Simulation summary

| Formula | Space group | System | Theory | Ionization potential [eV] | expt. |
|---|---|---|---|---|---|
| beta-trilithium tantalate | - | (001) slab, terminated by Li3TaO4 over Li3TaO4, from the bulk band edges | DFT-HSE06 | 7.76 | - |
| tetragonal scheelite BiVO4 | I41/a | (101) surface, ending in Bi over O, from the bulk band edges | DFT-HSE06 | 6.55 | - |
| BaTeSe3 | Pnma | (011) surface, ending in Se over Ba, from the bulk band edges | DFT-HSE06 | 5.10 | - |
| potassium tetrafluoroargentate | I4/mcm, #140 | (001) slab, terminated by half a layer of Ag over 2 F, from the bulk band edges | DFT-HSE06 | 10.73 | - |
| HfS2 | Fd-3m | (100) surface, ending in HfS2 over HfS2, from the bulk band edges | DFT-r2SCAN | 6.25 | - |
| In1 Mg2 N4 P1 | Pmn2_1, #31 | (230) slab, terminated by MgIn (out of Mg4In2P2N4) over N, N, Mg3InP2N4 (out of Mg4In2P2N4) and N, from the bulk band edges | DFT-HSE06 | 4.98 | - |
| copper selenophosphate | I-42m, #121 | (110) slab, terminated by CuPSe2 over Se, from the bulk band edges | DFT-r2SCAN | 5.61 | - |
| wurtzite-stannite copper cadmium germanium sulfide | Pmn2_1, #31 | (120) slab, terminated by Ge over CuS, from the bulk band edges | DFT-r2SCAN | 5.21 | - |
| Bi1 In2 S4 | P4/nnc, #126 | (100) slab, terminated by 2 S over BiIn2, from the bulk band edges | r2SCAN+rVV10 | 6.51 | - |
| Mn2 Mo1 P12 | C2/c, #15 | (001) slab, terminated by P over Mn, from the bulk band edges | DFT-r2SCAN | 5.04 | - |
| Cd2 Se3 Zn1 | Imm2, #44 | (100) slab, terminated by Cd2 Se3 Zn1 over Cd2 Se3 Zn1, from the bulk band edges | r2SCAN+rVV10 | 5.93 | - |
| Be1 Cd4 S5 | I-4, #82 | (100) slab, terminated by Cd over S, from the bulk band edges | DFT-r2SCAN | 6.33 | - |
| Ba3 In2 P4 | C2/c, #15 | (110) slab, terminated by Ba over P, from the bulk band edges | r2SCAN+rVV10 | 3.22 | - |
| chalcopyrite CuBSe2 | I-42d, #122 | (101) slab, terminated by Cu over Se, from the bulk band edges | DFT-HSE06 | 5.15 | - |
| 2H-barium manganese trioxide | P6_3/mmc, #194 | (10-10) slab, terminated by Ba over O, from the bulk band edges | DFT-HSE06 | 5.26 | - |
| lanthanum(III) fluoride | P6_3/mmc, #194 | (0001) slab, terminated by F over LaF, from the bulk band edges | DFT-r2SCAN | 8.90 | LaF3 (P-3c1): ionisation energy 11.7 eV (film, ultraviolet photoemission threshold) |